r2SCAN gives Ag2CdSiSe2Te2 in Fmm2, orthorhombic ((001) plane strained biaxially by +1%) an energy relative to the unstrained structure of 0.764 meV atom⁻¹ and an average in-plane normal stress (+ tensile, − compressive) of 0.453 GPa.
optB88-vdW+U gives Ca2MnO3 in Immm, orthorhombic a largest local spin magnetic moment μ_spin of 4.601 μ_B.
SevenNet-l3i5 (machine-learned potential) gives Ca2FeO3Cl in P4/nmm (+2% biaxial strain in the (001) plane) an energy relative to the unstrained structure of 6.726 meV atom⁻¹ and an average in-plane normal stress (+ tensile, − compressive) of 3.565 GPa.
HSE06 predicts that Ba3GeTe4 in P4/mmm, tetragonal (remark: doubtful: two programs disagree under PBEsol) has a 193 nm extinction coefficient of 1.740.
GW (G0W0 from HSE06) predicts that C18H10Cl2O2S2 in P-1, triclinic has a calculated electronic band gap of 3.34 eV. In experiments on it, the optical gap is 2.08 eV (295 K, optical spectroscopy).
LDA gives AuAg5Sn6 in P-3m1, trigonal (keeping the AuCu5Sn6 lattice) a calculated electronic band gap of 0.00 eV.
r2SCAN gives ScTaRu in Pmmm, orthorhombic a mean density of states in a window of roughly ±0.4 eV centred on E_F of 0.706 states/eV per atom.
OFR2 gives Sn3Ge2 in Imm2, orthorhombic a mean density of states in a window of roughly ±0.2 eV centred on E_F of 0.068 states/eV per atom.
MACE-MPA-0 (machine-learned potential) predicts that V5MoRu4 in P4/mmm, tetragonal has a volume per atom of 13.8 Å^3/atom.
MACE-MPA-0 (machine-learned potential) gives Ba2IrZnSe6 in Fm-3m, cubic a volume per atom of 26.5 Å^3/atom.
PET-OMat-S (machine-learned potential) predicts that KGeBi in P63mc has a VRH shear modulus G of 9.88 GPa, an E_Hill of 25.59 GPa, a C11 of 39.78 GPa, a C12 of 15.58 GPa, a C13 of 12.50 GPa and a C33 of 29.56 GPa.
PBEsol predicts that Be2SnPbBi4 in I-4, tetragonal has a mean density of states in a window of roughly ±0.2 eV centred on E_F of 0.153 states/eV per atom.
r2SCAN+D3(BJ) predicts that PdTe2Br6 in P-1, triclinic has a bulk modulus B of 11 GPa.
mBJ predicts that Y2ScInO6 in R-3, rhombohedral has a calculated min. direct gap of 6.223 eV.
HSE06 gives La3Ag3Bi4 in I-43d (remark: doubtful: it includes the strain energy of another functional's geometry) an enthalpy of formation of -0.78 eV per atom.
HSE06 predicts that Ag2Sc2Te3Se in Pc, monoclinic has a volume per atom of 32.7 Å^3/atom.
PET-OMat-S (machine-learned potential) gives Hf6AlGaN in P3m1, trigonal a VRH shear modulus G of 63.83 GPa, an E_Hill of 164.0 GPa, a C11 of 220.6 GPa, a C12 of 88.28 GPa, a C13 of 78.13 GPa and a C33 of 213.0 GPa.
r2SCAN gives MgLiCuSiSTe3 in P1, triclinic a volume per atom of 26.1 Å^3/atom.
SCAN gives BaPbZr2O6 in Amm2 a hole effective mass (harmonic mean over directions) of 1.656 m_e.
LDA predicts that TaMo in Fd-3m, cubic has a bulk modulus B of 258 GPa.
CHGNet 0.3.0 (machine-learned potential) gives VFe5S8 in Pm, monoclinic ((001) plane strained biaxially by -1.6%) a volume per atom of 15.9 Å^3/atom.
PBEsol gives KLaSe2 in R-3m, rhombohedral (keeping the KSmSe2 lattice) a mean nearest-neighbor separation of 3.032 Å and a mean La-site bond distance (CN = 6) of 2.962 Å.
r2SCAN+D3(BJ) gives C18H8N4O2 in C2/m, monoclinic a smallest first-neighbour distance of nitrogen of 1.311 Å and a largest N–ligand distance in the first coordination shell of 1.359 Å.
SCAN predicts that HfPd9Sn2 in P4/mmm, tetragonal has a mean density of states in a window of roughly ±0.4 eV centred on E_F of 0.266 states/eV per atom.